First-principles data

ZrTaCN in P4/mmm, under uniaxial strain of -0.8% in the [001] direction; SevenNet-l3i5 (machine-learned potential); V/N 11.7 Å³/atom
titanium nitride TiN in P6_3/mmc; MACE-MPA-0 (machine-learned potential); V/N 9.8 Å³/atom; vs experiment: TiN (Fm-3m): volume = 9.49 Å³/atom (diffraction)
Zn3Sb2 in Pn-3m, at 4 GPa; PET-OMat-S (machine-learned potential); V/N 24.3 Å³/atom
BaSrHfTiO6 in F-43m, at 10 GPa; CHGNet 0.3.0 (machine-learned potential); V/N 12.9 Å³/atom
rocksalt VC in Fm-3m; DFT (PBE); V/N 9.0 Å³/atom; vs experiment: volume = 9.14 Å³/atom (diffraction)
cobalt cadmium hydride CoCdH3 in Cmcm, at 4 GPa; rVV10; V/N 8.5 Å³/atom
BaSrHfZrO6 in Pmmm, under uniaxial strain of +0.5% in the [001] direction; DFT (PBEsol); V/N 14.3 Å³/atom
intermetallic Nb2TiRe in P2/m, biaxial ε∥ = +1.2%, (001) plane; DFT (PBEsol); V/N 16.4 Å³/atom
Mg5S2Se2Te in R3m; PET-OMat-S+D3(BJ) (machine-learned potential); V/N 25.6 Å³/atom
magnesium zinc indium oxide MgZnIn4O8 in F-43m, biaxial ε∥ = -1%, (001) plane; PET-OMat-S (machine-learned potential); V/N 13.1 Å³/atom
diamond-cubic Ge in Fd-3m; rev-vdW-DF2; V/N 24.2 Å³/atom; vs experiment: volume = 22.64 Å³/atom (298 K, diffraction)
HfSiO4 in F-43m, biaxial ε∥ = -2.4%, (001) plane; DFT (PBEsol); V/N 22.8 Å³/atom; vs experiment: unstrained HfSiO4 (I41/amd): volume = 10.73 Å³/atom (diffraction)
lanthanum scandium tantalum oxide LaScTa2O8 in P2; DFT (PBEsol); V/N 12.6 Å³/atom
BaSrSb4O12 in P2/m, -0.75% biaxial strain in the (001) plane; MACE-MPA-0 (machine-learned potential); V/N 15.6 Å³/atom
tin germanide SnGe in C2/m; GFN1-xTB (tight binding); V/N 19.8 Å³/atom
intermetallic PtCuAl in P3m1; DFT (PBEsol); V/N 13.9 Å³/atom
scandium lead tantalum oxide ScPb2TaO6 in Pmm2, under uniaxial strain of -2% in the [001] direction; DFT (PBE); V/N 14.0 Å³/atom
Mo2FeB2 in P4/mbm; DFT (PBEsol); V/N 10.2 Å³/atom; vs experiment: volume = 10.60 Å³/atom (diffraction)
IrNi2RuSi4 in Pm, at 6 GPa; DFT (PBEsol); V/N 12.4 Å³/atom
Ga4PAs3 in P3m1, at 6 GPa; PW91; V/N 21.5 Å³/atom
lead zirconium titanium oxide Pb2ZrTiO6 in Pmm2; MACE-MPA-0 (machine-learned potential); V/N 14.7 Å³/atom
Ti2SiN in R-3m, biaxial ε∥ = +1.5%, (11-20) plane; DFT (PBE); V/N 12.8 Å³/atom
intermetallic Ti2Ta2NbCo5 in P4/mmm, biaxial ε∥ = -3%, (110) plane; vdW-DF; V/N 13.9 Å³/atom
intermetallic CaZn2Cu3 in Cmmm, under uniaxial strain of +3% in the [100] direction; PW91; V/N 16.4 Å³/atom
Sc2Ge2Te5 in P-3m1, biaxial ε∥ = +0.75%, (0001) plane; DFT (LDA); V/N 27.4 Å³/atom
calcium titanium tantalum oxide Ca2TiTaO6 in P4/mmm, at 12 GPa; PET-OMat-S (machine-learned potential); V/N 11.8 Å³/atom
tantalum niobium nitride TaNbN2 in P-6; MACE-MPA-0 (machine-learned potential); V/N 11.4 Å³/atom
intermetallic SrGaSn in P6_3/mmc; vdW-DF-C09; V/N 27.8 Å³/atom; vs experiment: volume = 27.91 Å³/atom (diffraction)
Co in I-43m; DFT (r2SCAN); V/N 10.9 Å³/atom; vs experiment: Co (Fm-3m): volume = 11.13 Å³/atom (291 K, diffraction)
Ga2SbAs in P-4m2, biaxial ε∥ = -1.5%, (100) plane; MACE-MPA-0 (machine-learned potential); V/N 26.2 Å³/atom
2H-AuAlO2 in P63/mmc; DFT (PBE); V/N 11.5 Å³/atom
Cd2HgSeTe2 in P3m1, +1.5% biaxial strain in the (0001) plane; Stillinger-Weber (force field); V/N 32.5 Å³/atom